DFT results

Li3Ag3ZnF8 (R-3m)
functional: HSE06
computed least direct gap: 3.87 eV
computed band gap with spin-orbit coupling: 3.75 eV
computed least direct gap with spin-orbit coupling: 3.75 eV

B2 Ba1 Fe1 O6 (P-1, triclinic)
functional: HSE06
computed least direct gap: 1.44 eV

Ba3 Mn2 Nb1 O9 (C2/m, monoclinic)
functional: HSE06
computed least direct gap: 1.76 eV

C9H15BN8 (P-1)
functional: r2SCAN+rVV10
computed least direct gap: 4.99 eV

Rb2 Se5 V1 (C2, monoclinic)
functional: HSE06
computed least direct gap: 1.44 eV

Au1 Cs2 Cu1 I6 (I4/mmm, tetragonal)
functional: r2SCAN+rVV10
computed least direct gap: 0.67 eV
computed band gap with spin-orbit coupling: 0.61 eV

Cu1 Fe1 O5 P1 (Pnma, orthorhombic)
functional: HSE06
computed least direct gap: 3.55 eV

Ag6 Cu1 F8 (C2/m, monoclinic)
functional: r2SCAN+U
computed least direct gap: 0.93 eV

Cs2 Pt3 S4 (Fmmm, orthorhombic)
functional: HSE06
computed least direct gap: 2.76 eV
computed band gap with spin-orbit coupling: 2.59 eV
computed least direct gap with spin-orbit coupling: 2.74 eV

barium aluminum oxide (BaAl2O4) (P6322, hexagonal)
functional: HSE06
computed least direct gap: 5.77 eV
computed band gap with spin-orbit coupling: 5.61 eV
observed: BaAl2O4 (P63): band gap = 5.8 eV (approximate), optical gap = 6.5 eV (roughly, at 10 K, by ultraviolet excitation spectroscopy, on a powder)

CmOBr (P4/nmm, tetragonal)
functional: HSE06
computed least direct gap: 5.25 eV
computed band gap with spin-orbit coupling: 4.92 eV

Bi2 Cu1 F12 (P-1, triclinic)
functional: r2SCAN+U+rVV10
computed least direct gap: 2.13 eV
computed band gap with spin-orbit coupling: 2.13 eV